- hexagonal MnHfSi (P-62m): r²SCAN density 9.22 g/cm³, cohesive energy 5.50 eV/atom, states at Fermi level 0.345 per eV per atom
- tetragonal AlTaFe2 (P4/mmm): r²SCAN net moment 0.00 μB/atom
- triclinic MoSeCl (P-1): r2SCAN+rVV10 volume 21.0 Å³/atom
- rhombohedral magnesium hafnate(0001) slab (R3c): r²SCAN (remark: may be polar) surface energy 1.93 J/m2
- Zr2MoMnGe2 (P-4m2), (111) surface: r²SCAN surface energy 1.75 J/m2
- cubic ZnSc (Pm-3m): r²SCAN energy of formation -0.37 eV/atom
- tetragonal Ti2ThCu2O7(110) slab (P42212): r²SCAN surface energy 1.09 J/m2
- tetragonal Pd8GeTe(001) slab (P-4): RPBE adsorption energy of H by RPBE -0.34 eV
- monoclinic ReMo2Ca2RbO12 (P2/c): r²SCAN density 4.67 g/cm³, energy above competing phases 26 meV/atom, cohesive energy 5.71 eV/atom
- Rb2GdScO4 (P2/m): HSE06 calculated least direct gap 4.74 eV, calculated band gap with spin-orbit coupling 4.66 eV
- Ni2In2O7 (Fd-3m): r2SCAN+U shear modulus 122 GPa, Young's modulus 310 GPa
- TaN (Amm2): r²SCAN volume 11.0 Å³/atom; vs experiment: TaN (P6/mmm): volume 11.28 Å³/atom (diffraction)
- trigonal Ti10Au4N7 (P-3m1), spin-restricted: r²SCAN density 8.93 g/cm³, cohesive energy 5.91 eV/atom, states at Fermi level 0.427 per eV per atom
- orthorhombic Sn2Nb3B4 (Cmmm): r²SCAN net moment 0.00 μB/atom
- monoclinic SrLi2Br4(100) slab (C2/m): r²SCAN surface energy 0.12 J/m2
- tetragonal ordered Hf0.3125Ti0.6875O2 (I-4m2): r2SCAN+rVV10 shear modulus 53 GPa, Young's modulus 147 GPa
- tetragonal NbKCs2F6 (I4/mmm): r²SCAN (remark: the magnetic order is undecided) largest atomic moment 1.00 μB, magnetisation 0.12 T
- hexagonal Ir3Ru2B3 (P-6m2): r²SCAN density 14.92 g/cm³, energy above competing phases 44 meV/atom, cohesive energy 6.77 eV/atom, states at Fermi level 0.42 per eV per atom
- AlZrTe2 (P-3m1), (10-12) surface: r²SCAN surface energy 0.17 J/m2
- hexagonal Yb2Sr3As3 (P63/mcm): r2SCAN+rVV10 bulk modulus 45 GPa
- tetragonal Pd4Zr4Lu3(001) slab (I4/mmm): r²SCAN work function 3.88 eV
- trigonal SnNiTeO6 (P-31c): HSE06 (remark: the magnetic order is undecided) net moment 0.00 μB/atom
- Cs2GeCl4 (Pnma), (100) surface: r2SCAN+rVV10 surface energy 0.21 J/m2
- orthorhombic tantalum disilicide (Cmcm): r²SCAN density 8.80 g/cm³, cohesive energy 6.02 eV/atom, states at Fermi level 0.367 per eV per atom; vs experiment: TaSi2 (P6222): density 9.14 g/cm³ (given as specific gravity)